## Al2Cd [I4/mmm]
r²SCAN results
remark: doubtful
D(E) averaged from about 0.2 eV below to about 0.2 eV above E$_{F}$: 0.351 states/eV per atom

## ZrN [P63/mmc]
PBE+rVV10L results
cell volume per atom: 12.0 Å³/atom
measured: ZrN (Fm-3m): volume = 11.99 Å³/atom (diffraction)

## NiAuSn$_{8}$ [C222, No. 21], (100) biaxial strain, ε = -1.2%
GGA-PBE results
D(E) averaged from about 0.2 eV below to about 0.2 eV above E$_{F}$: 0.372 states/eV per atom

## rock salt AlSb
optB88-vdW results
D(E) averaged from about 0.2 eV below to about 0.2 eV above E$_{F}$: 0.612 states/eV per atom
avg. Fermi velocity v$_{F}$: 8.423 10⁵ m/s

## AlB$_{5}$P$_{6}$ [P$\bar{6}$2m, No. 189], at 6 gigapascals
PBE+D3(BJ) results
cell volume per atom: 14.2 Å³/atom

## NbMoN$_{2}$ [P$\bar{3}$m1, No. 164]
r²SCAN results
cell volume per atom: 10.4 Å³/atom

## GeSi3O8 [P3], -1.6% uniaxial strain along [0001]
GGA-PBEsol results
cell volume per atom: 16.2 Å³/atom

## Mo5Ge3 [I4/mcm], +1.6% biaxial strain in the (001) plane
revPBE results
remark: doubtful: it includes the strain energy of another functional's geometry
elastic strain energy: 6.430 meV atom⁻¹